DFT results

LaSnF7 [P21/c], electrons | r²SCAN+SOC | absolute Seebeck coefficient S(T = 300 K) at doping level N = 1e+21 cm⁻³: -8 μV/K
tetragonal barium iron carbide (BaFeC) [#129] | r²SCAN+rVV10 | electronic DOS g(E_F): 0.55 per eV per atom | band value of the electronic specific heat coefficient: 3.90 mJ/(mol K²)
Bi₂O₂Te(103) on a CdZnTe₂(112) [zincblende (110)] substrate | r²SCAN+rVV10 with HSE06 band edges | CBM of Bi₂O₂Te relative to CdZnTe₂: -1.40 eV
Ti3RhPd2 [Pmmm] | r²SCAN | electronic DOS g(E_F): 0.96 per eV per atom | band value of the electronic specific heat coefficient: 13.56 mJ/(mol K²)
monoclinic rubidium uranium oxide (Rb₅UO₆) [#12] | r²SCAN | volume per atom: 20.7 Å^3/atom
rhombohedral intermetallic Ni₂IrSn₄ [#166], 193Ir Mössbauer resonance | r²SCAN | quadrupole splitting (QS) at the Ir site: -3.76 mm/s | electric field gradient V_zz at Ir: -24.4 ×10²¹ V/m² | (V_xx − V_yy)/V_zz at the Ir site: 0.00
tetragonal aluminum niobium oxide (AlNbO₄) [#109], temperature: 300 K | r²SCAN | lattice thermal conductivity: 4.0 W/(m K) | isotopically pure κ_ph: 4.0 W/(m K) | lattice contribution to the thermal conductivity with 100 nm grains: 3.6 W/(m K) | thermal diffusivity α (lattice only): 1.4 mm²/s | heat-capacity-weighted anharmonic phonon linewidth as a percentage of frequency: 5.8; vs measured: AlNbO4 (C2/m): thermal conductivity 2 W/(m K) (polycrystal, 90.6% dense, 298 K, laser flash with DSC heat capacity)
rhombohedral intermetallic Zr₃TaCo₈ [#160] | r²SCAN+SOC | tantalum orbital moment m_orb for S ∥ c: 0.065 Bohr magnetons | m_L(Ta) with spins along the a direction: 0.059 Bohr magnetons
tetragonal Be₂TeSe [#115] | r²SCAN | ordinary refractive index: 2.509 | refractive index n_c (E ∥ c): 2.507
L21 Rh₂CuSn | MS2 | lattice constant a: 6.128 Å; vs measured: a = 6.146 Å (L21 Heusler, powder, 298 K)
pilsenite (Bi₄Te₃), temperature: 300 K | r²SCAN+rVV10 (remark: metallic, and in good metals electrons carry most of the heat; the lattice part leaves out scattering by electrons, so may be too high) | lattice thermal conductivity along [001]: 0.83 W/(m K)
PdSi contact on AlGaN₂(0001) | r²SCAN | interface energy per unit area: 1.02 J/m2
trigonal intermetallic Sc₃TaFe₈ [#156] | r²SCAN+SOC | tantalum orbital moment m_orb for S ∥ c: -0.017 Bohr magnetons | m_L(Ta) with spins along the a direction: -0.032 Bohr magnetons
SrPt2ZnIn [I-4m2] | r²SCAN | electric field gradient V_zz at Pt: -19.0 ×10²¹ V/m² | (V_xx − V_yy)/V_zz at the Pt site: 0.25
tetragonal intermetallic ScRu₄ZnGa₂ [#123] | r²SCAN+SOC | MAE/V: 0.012 MJ/m³ | magnetic anisotropy ΔE: 0.0021 meV per magnetic atom
DyPtGa [Pnma] | r²SCAN | electric field gradient V_zz at Pt: 29.3 ×10²¹ V/m² | (V_xx − V_yy)/V_zz at the Pt site: 0.31
tetragonal intermetallic MnFe₃Co₄ [#123] | r²SCAN+SOC | MAE/V: -0.029 MJ/m³ | magnetic anisotropy ΔE: -0.0021 meV per magnetic atom
amorphous Sb21As10Se69 | r²SCAN | static dielectric constant: 13.905
tetragonal intermetallic Fe₆IrPt [#123] | r²SCAN+SOC | iridium orbital moment m_orb for S ∥ c: 0.107 Bohr magnetons | platinum orbital moment m_orb for S ∥ c: 0.126 Bohr magnetons | m_L(Ir) with spins along the a direction: 0.098 Bohr magnetons | m_L(Pt) with spins along the a direction: 0.116 Bohr magnetons
monoclinic potassium manganese aluminum oxide (KMnAlO₄) [#10] | r²SCAN+SOC | m_orb(Mn) for M ∥ [0.32 0 1]: -0.014 Bohr magnetons | m_orb(Mn) for M ∥ b: -0.010 Bohr magnetons
3R-WSe2 [R3m], Se vacancy, site 3a at 0 0 0.25 | HSE06 | (0/1−) charge transition level above the VBM: 1.12 eV | (0/1−) charge transition level below the CBM: 0.42 eV
tetragonal barium bismuth oxide (Ba₄Bi₂O) [#107], Bi self-interstitial | r²SCAN+rVV10 with HSE06 band edges (remark: further charges may be stable) | (3+/1+) charge transition level above the VBM: 0.16 eV
monoclinic Y₂CrNiSi₂C [#8] | r²SCAN | Curie–Weiss θ: 272 K
Pd(001) on TiO2(100) (rutile structure) | r²SCAN+rVV10 (remark: this method failed a lab check: a work of adhesion's change between two substrates) | interfacial work of separation: 0.94 J/m2 | work of adhesion (capped at twice the metal surface energy): 0.94 J/m2 | angle of contact: 124 deg
rhombohedral manganese nickel arsenide (Mn₂Ni₃As) [#166] | r²SCAN+SOC | manganese orbital moment m_orb for S ∥ c: 0.018 Bohr magnetons | nickel orbital moment m_orb for S ∥ c: 0.025 Bohr magnetons | m_L(Mn) with spins along the a direction: 0.012 Bohr magnetons
Ti3MoCo2 [P4/mmm] | r²SCAN+SOC | MAE/V: 0.062 MJ/m³ | magnetic anisotropy ΔE: 0.016 meV per magnetic atom
orthorhombic SrSnO3 [Pnma], Cl on O's site, site 4c at 0.49 0.25 0.57, in the growth that favours it most | r²SCAN with HSE06 band edges (remark: further charges may be stable) | formation energy (charge +1, Fermi level at VBM): -0.29 eV
tetragonal lanthanum platinum gold silicide (La₂Pt₄AuSi₃) [#115], 197Au Mössbauer resonance | r²SCAN | quadrupole splitting (QS) at the Au site: 1.44 mm/s | electric field gradient V_zz at Au: 13.6 ×10²¹ V/m² | (V_xx − V_yy)/V_zz at the Au site: 0.00
monoclinic intermetallic K₃NaMg₂Pb₂ [#6] | r²SCAN | density of states at the Fermi energy including spin-orbit interaction: 0.014 per eV per atom
tetragonal intermetallic Ni₂PtZn [#119] | r²SCAN+SOC | MAE/V: 0.79 MJ/m³ | magnetic anisotropy ΔE: 0.12 meV per magnetic atom | magnetocrystalline anisotropy field μ₀H_A: 5.6 T | magnetic hardness parameter: 2.79 | theoretical maximum energy product: 25 kJ/m³
hexagonal intermetallic Y₂MnGa₃ [#194] | r²SCAN+SOC | manganese orbital moment m_orb for S ∥ c: 0.004 Bohr magnetons | m_L(Mn) with spins along the a direction: 0.011 Bohr magnetons
theta-Al₂O₃ [#12], Si–vacancy complex (Si_Al–V_O) | HSE06 | magnetic moment (q = +1): 0 Bohr magnetons | magnetic moment (q = 0): 1 Bohr magnetons | magnetic moment (q = -1): 0 Bohr magnetons